Calculated properties

Task: estimate the DFT-PBEsol result for BaEu4Ca [P4/mmm].
Answer: net magnetization 5.09 Bohr magnetons per atom

Task: estimate the MACE-MPA-0 (machine-learned potential) result for Ti4CdAg [P4/mmm].
Answer: enthalpy of formation -0.07 eV/atom

Task: estimate the DFT-HSE06 result for CaInP [P3m1].
Answer: calculated band gap 0.84 eV

Q: What does DFT-PBEsol give for Al4AsSbBi2 [P2/m] (under an applied pressure of 1.5 GPa) (remark: without LO-TO splitting)?
A: The ω_max(Γ) is 278 1/cm.

Q: What does DFT-HSE06 give for NbNiGe [P4/nmm] (remark: doubtful: it includes the strain energy of another functional's geometry)?
A: The enthalpy of formation is -0.52 eV/atom.

Task: estimate the PET-OMAD-S (machine-learned potential) result for CaCuAgIn [F-43m] (remark: without LO-TO splitting).
Answer: ω_max(Γ) 215 1/cm

Q: What does WC give for In2SbSe [P4/mmm]?
A: The mean atomic volume is 25.9 Å³/atom.

Q: What does DFT-PBEsol give for Hf3AgGa2 [P4/mmm]?
A: The mean atomic volume is 18.0 Å³/atom.

Q: What does MS-PBEl give for BaBiSbO6 [P312]?
A: The electron band mass is 0.53 m_0.

Task: estimate the DFT-HSE06 result for BeCuGaSe3 [Cm] (remark: without LO-TO splitting).
Answer: ω_max(Γ) 523 1/cm

Q: What does SCAN0 give for RbLiZrF6 [P312]?
A: The calculated minimum vertical band gap is 10.66 eV.

Q: What does DFT-r2SCAN give for AuAlS2 [R-3m] (+2% (0001) biaxial strain)?
A: The E_strained − E_unstrained is 6.547 meV per atom and the mean in-plane normal stress in the tension-positive convention is 2.686 GPa.

Task: estimate the DFT (LDA) result for SrCaCuGa [Amm2].
Answer: mean atomic volume 25.2 Å³/atom

Task: estimate the DFT-PBEsol result for AgZnAsO4 [I-4] (+1.5% biaxial strain in the (001) plane).
Answer: mean atomic volume 14.5 Å³/atom

Q: What does DFT-r2SCAN give for Mo3WO12 [Cm] (-1.2% (001) biaxial strain)?
A: The E_strained − E_unstrained is 2.189 meV per atom and the mean in-plane normal stress in the tension-positive convention is -2.200 GPa.

Task: estimate the DFT-PBEsol result for WTi3C4 [I4/mmm].
Answer: mean atomic volume 9.9 Å³/atom

Q: What does DFT (LDA) give for SnSi2C3 [Imm2]?
A: The enthalpy of mixing ΔH_mix from the F-43m end members SiC and SnC is 43.09 meV per atom.

Task: estimate the HSE03 result for Ba2Au2Zn [Immm] (on the lattice of Ba2Rh2Zn).
Answer: density of states within about 0.2 eV of the Fermi energy 0.473 states/eV per atom

Task: estimate the DFT-PBEsol result for Rb2Na2HfTe4 [C222] (remark: without LO-TO splitting).
Answer: ω_max(Γ) 220 1/cm

In the lab, ZrTe (P-6m2) shows a volume of 23.63 Å³/atom (diffraction).
Q: What does r²SCAN+rVV10 give for WC-type zirconium monotelluride?
A: The mean atomic volume is 24.0 Å³/atom.

Task: estimate the DFT-r2SCAN result for TaNb3AsP3 [Pmm2] (remark: without LO-TO splitting).
Answer: ω_max(Γ) 393 1/cm

Task: estimate the DFT-PBEsol result for MnPdNi4 [F-43m].
Answer: lowest zone-center optical phonon frequency (negative if imaginary) 75.99 1/cm

Task: estimate the DFT (LDA) result for CaIrN [P42/mmc].
Answer: calculated band gap 0.00 eV

Q: What does DFT-HSE06 give for Ti2Pt2NiCuAl2 [P-4m2]?
A: The density of states within about 0.2 eV of the Fermi energy is 0.393 states/eV per atom, the GH is 29.45 GPa, the Young's modulus (Voigt–Reuss–Hill average) is 83.91 GPa, the stiffness matrix element C11 is 274.5 GPa, the stiffness matrix element C12 is 109.4 GPa and the stiffness matrix element C13 is 173.1 GPa.

Q: What does DFT-r2SCAN give for Al2B3N5 [R3m] (-2.25% (0001) biaxial strain) (remark: doubtful)?
A: The lattice thermal conductivity parallel to c (300 K) is 56.67 W/(m·K).

Q: What does mBJ give for Mg4SeTe3 [R3m] (-0.8% biaxial strain in the (0001) plane)?
A: The calculated minimum vertical band gap is 3.033 eV.

Task: estimate the MACE-MPA-0 (machine-learned potential) result for YAu5 [F-43m].
Answer: K0 110 GPa

Task: estimate the HISS result for Sr2BiSbO6 [R-3].
Answer: calculated band gap 4.05 eV

Q: What does DFT (LDA) give for SiGe [P63mc]?
A: The mean atomic volume is 21.1 Å³/atom.

Q: What does MACE-MPA-0 (machine-learned potential) give for Mg2NbPd3 [P4/mmm]?
A: The enthalpy of formation is -0.57 eV/atom.

Task: estimate the PET-OMat-S (machine-learned potential) result for Zn4CuSi [P4/mmm].
Answer: stiffness matrix element C44 16.84 GPa, ν_VRH 0.405, polycrystalline longitudinal elastic wave velocity vl 3.852 km/s, polycrystalline shear wave velocity 1.538 km/s and Debye temperature from elastic wave velocities 203.6 K

Task: estimate the DFT-PBEsol result for AuCu6Zn [P4/mmm].
Answer: density of states within about 0.2 eV of the Fermi energy 0.265 states/eV per atom, GH 52.73 GPa, Young's modulus (Voigt–Reuss–Hill average) 142.7 GPa, stiffness matrix element C11 249.2 GPa, stiffness matrix element C12 101.3 GPa and stiffness matrix element C13 140.9 GPa